Q: What does HSE06 give for ordered ScTe0.5S0.5 in P63/mmc, #194?
A: The K0 is 89 GPa.

Task: estimate the PBEsol result for Na3TaO4 in C2/m.
Answer: K0 83 GPa

Q: What does MACE-MPA-0 (machine-learned potential) give for Cs3Li3As2 in R-3m?
A: The K0 is 15 GPa.

Task: estimate the PBEsol result for ordered Ba0.5Sr0.5ZnOS in P3m1, #156.
Answer: K0 65 GPa

Q: What does PBEsol give for Li2BiSbSe4 in P2/m?
A: The K0 is 42 GPa.

Task: estimate the r2SCAN result for AgCuBi in I4mm.
Answer: K0 76 GPa

Task: estimate the PET-MAD-S 1.6 (machine-learned potential) result for NbWVC3 in Amm2, #38.
Answer: K0 267 GPa

Task: estimate the PBEsol result for NbMo2W in Ama2.
Answer: K0 260 GPa

Q: What does HSE06 give for ordered K0.5Li0.5TlO in Cm, #8?
A: The K0 is 21 GPa.

Task: estimate the HSE06+D3(BJ) result for CsTaOI3Br in P1, #1.
Answer: K0 19 GPa

Q: What does SevenNet-l3i5 (machine-learned potential) give for SrPd2Al in P63/mmc, #194?
A: The K0 is 65 GPa.

Task: estimate the EAM (force field) result for CuAu3Ag8 in C2/m, #12.
Answer: K0 122 GPa

Task: estimate the PBEsol result for Fe8Co2AlSn in I4/mmm, #139.
Answer: K0 172 GPa

Q: What does PET-MAD-S 1.6 (machine-learned potential) give for CaLaIn4 in Imm2, #44?
A: The K0 is 53 GPa.

Task: estimate the PBEsol result for Sc3GeTe2 in P-3m1, #164.
Answer: K0 71 GPa

Task: estimate the PET-OMat-S (machine-learned potential) result for CaPd3ZnAl in P2/m.
Answer: K0 98 GPa

Task: estimate the r2SCAN result for TaPt in P4/nmm.
Answer: K0 249 GPa

Task: estimate the PBEsol result for LiVTe2 in P63/mmc, #194.
Answer: K0 54 GPa

Task: estimate the PBEsol result for TiNi6Cd in P4/mmm, #123.
Answer: K0 193 GPa

Task: estimate the PBEsol result for ordered Mg0.4Cd0.2Zn0.4S in R3m, #160.
Answer: K0 65 GPa

Q: What does PBEsol give for TaTiZnGa in I-4m2, #119?
A: The K0 is 152 GPa.

Task: estimate the HSE06 result for LaMgNi2Ga2 in P-3m1.
Answer: K0 85 GPa

Q: What does PBEsol give for ordered Cd0.5Zn0.5S0.25Te0.5Se0.25 in Pm, #6?
A: The K0 is 52 GPa.

Q: What does PET-OMat-S (machine-learned potential) give for Ba2ZnGa in P4/mmm, #123?
A: The K0 is 23 GPa.

Task: estimate the Stillinger-Weber (force field) result for ordered Cd0.25Hg0.75Se0.25Te0.75 in Amm2, #38.
Answer: K0 45 GPa

Q: What does PBEsol give for CaAg3Si2 in P6/mmm, #191?
A: The K0 is 85 GPa.

Q: What does PBEsol give for SrCaPtCu in F-43m, #216?
A: The K0 is 53 GPa.

Task: estimate the PBEsol result for WRuIr2 in I-4m2, #119.
Answer: K0 368 GPa

Task: estimate the MACE-MPA-0 (machine-learned potential) result for Sc2Pd2Zn in Immm, #71.
Answer: K0 89 GPa

Task: estimate the PBEsol result for MoAl2 in Cmmm, #65.
Answer: K0 151 GPa

Experimentally, SiO2 (rutile type, P42/mnm) has a bulk modulus of 313 GPa (single crystal, single-crystal XRD compression).
Task: estimate the PBEsol result for SiO2 in I41/amd.
Answer: K0 237 GPa

Q: What does PBEsol give for Ca2MgGa3 in R-3m, #166?
A: The K0 is 48 GPa.